Simulation summary

wurtzite aluminium nitride, (10-10) plane strained biaxially by -2.4%, remaining dimensions unchanged / DFT-PBE / theoretical minimum vertical band gap 4.352 eV; vs experiment: unstrained AlN (2H, P63mc): band gap = 6.2 eV (direct)
Ta2O5 (space group Pmm2), -3.6% uniaxial strain along [010] / DFT-PBEsol / theoretical minimum vertical band gap 2.703 eV; vs experiment: unstrained Ta2O5 (Amm2): band gap = 4.0 eV (powder, diffuse reflectance)
AlBP₂ (space group #187) / DFT-HSE06 / theoretical minimum vertical band gap 1.603 eV
AlSbO4 (space group P3221) / DFT-PBEsol / theoretical minimum vertical band gap 2.666 eV
disilicon dinitride oxide (space group #36), uniaxial strain ∥ [100]: -1% / HSE06@PBE / theoretical minimum vertical band gap 6.474 eV
Mg3ZnO4 (space group P4/mmm), -3.6% uniaxial strain along [001], other dimensions held / GW (G0W0@PBE) / theoretical minimum vertical band gap 5.765 eV
Cu2HgSiSe4 (space group I-4), -2.4% biaxial strain in the (001) plane, other dimensions held / PBE+D3(BJ) / theoretical minimum vertical band gap 0.314 eV
antimony monophosphide, ultrathin sheet, biaxial in-plane strain ε = +4.5% / r²SCAN+D3(BJ) / theoretical minimum vertical band gap 0.499 eV